Bi1 Ga1 Ge2 Te5 in P3m1, -4.5% biaxial strain parallel to (0001)
functional: rev-vdW-DF2
lattice constant a: 4.029 Å
lattice constant c: 17.55 Å
density: 7.148 g/cm³
mean distance to the nearest neighbour: 2.885 Å
shortest distance from Ga to its first shell of neighbours: 2.728 Å
longest distance from Ga to its first shell of neighbours: 3.079 Å

orthorhombic CaHfO3, +1.5% biaxial strain parallel to (100)
functional: DFT (LDA)
lattice constant a: 5.603 Å
lattice constant b: 7.967 Å
lattice constant c: 5.555 Å
density: 7.140 g/cm³
mean distance to the nearest neighbour: 2.117 Å
shortest distance from Hf to its first shell of neighbours: 2.058 Å
experimental value: CaHfO3 (Pnma): a = 5.733, b = 7.98, c = 5.57 Å (powder, X-ray diffraction, on the paper's own axes)

ordered In0.5Ga0.5N in Pmc21, +0.75% uniaxial strain parallel to [010]
functional: DFT-PBEsol
lattice constant a: 3.330 Å
lattice constant b: 5.888 Å
lattice constant c: 5.440 Å
density: 6.618 g/cm³
mean distance to the nearest neighbour: 2.001 Å
shortest distance from N to its first shell of neighbours: 1.943 Å

Al2 In1 La2 Sb1 in Imm2, -1% biaxial strain parallel to (001)
functional: DFT-PBEsol
lattice constant a: 4.416 Å
lattice constant b: 4.451 Å
lattice constant c: 15.77 Å
density: 6.091 g/cm³
mean distance to the nearest neighbour: 2.838 Å
shortest distance from Al to its first shell of neighbours: 2.551 Å

GeSi7C7Sn in P3m1, -1% uniaxial strain along [0001]
functional: DFT-PBEsol
lattice constant a: 3.192 Å
lattice constant c: 21.56 Å
density: 4.120 g/cm³
mean distance to the nearest neighbour: 1.921 Å
shortest distance from C to its first shell of neighbours: 1.828 Å
longest distance from C to its first shell of neighbours: 2.058 Å

Ge2 Sb2 Se1 Te4 in Cm, -4.5% biaxial strain parallel to (010)
functional: DFT-PBEsol
lattice constant a: 12.66 Å
lattice constant b: 6.006 Å
lattice constant c: 8.916 Å
density: 6.728 g/cm³
mean distance to the nearest neighbour: 2.779 Å
shortest distance from Sb to its first shell of neighbours: 2.708 Å

ordered NiGe0.125Si0.875 in Cm, -1% biaxial strain parallel to (001)
functional: DFT-PBEsol
lattice constant a: 11.01 Å
lattice constant b: 6.619 Å
lattice constant c: 5.201 Å
density: 6.472 g/cm³
mean distance to the nearest neighbour: 2.269 Å
shortest distance from Ni to its first shell of neighbours: 2.250 Å

Ba1 Cr1 Sb2 in I4/mmm, +0.8% uniaxial strain parallel to [001]
functional: DFT-PBEsol
lattice constant a: 4.310 Å
lattice constant c: 24.83 Å
density: 6.231 g/cm³
mean distance to the nearest neighbour: 2.986 Å
shortest distance from Sb to its first shell of neighbours: 2.701 Å
longest distance from Sb to its first shell of neighbours: 3.048 Å